First-principles data

| compound | space group | system | functional | result | measured |
|---|---|---|---|---|---|
| CuBS2 | I-42d | - | DSH | calculated largest gap near EF 3.088 eV; calculated gap between the highest occupied and lowest unoccupied levels 3.088 eV | optical gap 3.61 eV (at an unstated temperature, by diffuse reflectance, on a powder) |
| Bi4As2S3 | P-3m1 | Ge_As center, sublattice concentration 1/8 | HSE06+D3(BJ) | calculated largest gap near EF 0.771 eV; calculated gap between the highest occupied and lowest unoccupied levels 0.000 eV | - |
| BeAl2Te4 | I-4 | neutral V_Be center, calculated in a cell of 35 atoms | AM05 | calculated largest gap near EF 1.647 eV; calculated gap between the highest occupied and lowest unoccupied levels 0.000 eV | - |
| ilmenite CdSnO3 | R-3 | In_Sn center, sublattice concentration 1/8 | hybrid DFT (HSE06) | calculated largest gap near EF 2.264 eV; calculated gap between the highest occupied and lowest unoccupied levels 0.000 eV; total spin magnetic moment of the cell 1 μ_B; maximum local spin moment 0.128 μ_B | undoped CdSnO3 (ilmenite, R-3): band gap 3.07 eV |
| Sr3V2O8 | R-3m | Ga_V center, sublattice concentration 1/4 | DFT (r2SCAN) | calculated largest gap near EF 2.985 eV; calculated gap between the highest occupied and lowest unoccupied levels 0.000 eV | undoped Sr3V2O8 (rhombohedral, R-3m): optical gap 3.85 eV (fundamental absorption boundary, optical absorption) |
| InAl5P2As4 | Pm | neutral V_As center (site 2 of 4), calculated in a cell of 24 atoms | DFT (LDA) | calculated largest gap near EF 0.415 eV; calculated gap between the highest occupied and lowest unoccupied levels 0.000 eV | - |
| SnGe3Te4 | Pm | neutral Ge_Te center (site 3 of 4), calculated in a cell of 32 atoms | rVV10 | calculated largest gap near EF 0.259 eV; calculated gap between the highest occupied and lowest unoccupied levels 0.000 eV | - |
| AuPSe4 | P-1 | Ge_P center, sublattice concentration 1/6 | EV93 | calculated largest gap near EF 0.820 eV; calculated gap between the highest occupied and lowest unoccupied levels 0.000 eV | - |
| In2Ga3P4As | Cm | - | PBEsol+D3(BJ) | calculated largest gap near EF 0.243 eV; calculated gap between the highest occupied and lowest unoccupied levels 0.243 eV | - |
| RbNaS | P4/nmm | Ag_Na center, sublattice concentration 1/8 | hybrid DFT (HSE06) | calculated largest gap near EF 3.066 eV; calculated gap between the highest occupied and lowest unoccupied levels 3.066 eV | - |
| MgAg2SiSSe3 | Cm | Br substituting for Se (site 1 of 2), 1 in 12 | B3PW91 | calculated largest gap near EF 1.305 eV; calculated gap between the highest occupied and lowest unoccupied levels 1.305 eV; total spin magnetic moment of the cell 1 μ_B; maximum local spin moment 0.249 μ_B | - |
| InGa4Al3As8 | Pm | - | hybrid DFT (HSE06) | calculated largest gap near EF 1.481 eV; calculated gap between the highest occupied and lowest unoccupied levels 1.481 eV | - |